Calculated properties

Cs3NbO2S2 (#44) / GGA-PBEsol / low-frequency dielectric constant: 7.0
CuGaZn (#129) / HSE06 / computed energy band gap: 0.00 eV
ZrPt2Ni (#123) / WC / near-Fermi-level density of states (DOS, window half-width ≈ 0.4 eV): 0.399 states/eV per atom
Nb2WTaC4 (Cm) / r²SCAN / near-Fermi-level density of states (DOS, window half-width ≈ 0.2 eV): 0.603 states/eV per atom
zinc-blende AlP (F-43m) / PET-OMat-S+D3(BJ) (machine-learned potential) / mean phonon thermal conductivity κph at a temperature of 300 K: 93.12 W/m-K / directionally averaged lattice thermal conductivity at 300 K without isotope scattering: 93.12 W/m-K; vs measured: thermal conductivity 0.9 W/(cm K) (zincblende)
Pt3Ag2Cu (#164), uniaxially strained by -1% along [11-20] / PET-MAD-S 1.6 (machine-learned potential) / lowest zone-centre optic mode frequency (negative when imaginary): 28.82 1/cm
WNi3Ga2 (#123) / TPSS (remark: doubtful: it includes the strain energy of another functional's geometry) / formation energy from the elements: -0.27 eV per atom
Ta8Ga (#139) / GGA-PBEsol / lowest zone-centre optic mode frequency (negative when imaginary): 65.94 1/cm
InBPSb (#160) / MACE-MPA-0 (machine-learned potential) / elastic constant C44: 2.71 GPa / VRH Poisson's ratio: 0.383
PdAu2In4 (#166) / r²SCAN / near-Fermi-level density of states (DOS, window half-width ≈ 0.2 eV): 0.364 states/eV per atom
Nb3TiC4 (#65) / HSE06 (remark: without LO-TO splitting) / highest-frequency Γ mode without LO–TO splitting: 723 1/cm
La2HfO5 (#15) / r²SCAN / low-frequency dielectric constant: 23.8
antifluorite Li2O / optB88-vdW / volume: 8.2 Å³ per atom; vs measured: volume 8.26 Å³/atom (diffraction)
Ta3TeS (Cmcm) / vdW-DF-cx (remark: doubtful: it includes the strain energy of another functional's geometry) / formation energy from the elements: -0.50 eV per atom
NbTaWMo (#35) / SG4 / near-Fermi-level density of states (DOS, window half-width ≈ 0.2 eV): 0.686 states/eV per atom / ⟨vF⟩: 5.871 10⁵ m/s / Drude plasma energy ħω_p averaged over directions: 7.395 eV / orientation-averaged ρλ product: 7.159 10⁻¹⁶ Ω m²
FeZn (#221) / mTASK / net magnetic moment μ: 1.47 μB/atom
Cs5CuO2Te (#123) / HSE06 / computed smallest direct gap: 1.932 eV
TiRu2 (#65) / rSCAN / computed energy band gap: 0.00 eV
δ-WN (P-6m2), +2.25% shear strain between [0001] and [1-100] / mBEEF / near-Fermi-level density of states (DOS, window half-width ≈ 0.2 eV): 0.482 states/eV per atom / ⟨vF⟩: 7.426 10⁵ m/s / energy relative to the unstrained structure: 2.032 meV atom⁻¹ / shear stress: 2.854 GPa
YZn2Al3 (#191) / PET-OMAD-S (machine-learned potential) / lowest zone-centre optic mode frequency (negative when imaginary): 96.36 1/cm
Sn5SSe3Te (#160) / AM05 (remark: doubtful: it includes the strain energy of another functional's geometry) / formation energy from the elements: -0.38 eV per atom
Ra2MgF6 (#139), in the unit cell of Ba2MgF6 / HSE06 / computed smallest direct gap: 8.846 eV
NbAgCo4 (#216) / LDA / formation energy from the elements: -0.06 eV per atom
SrCaCl4 (#65) / GGA-PBEsol / volume: 30.1 Å³ per atom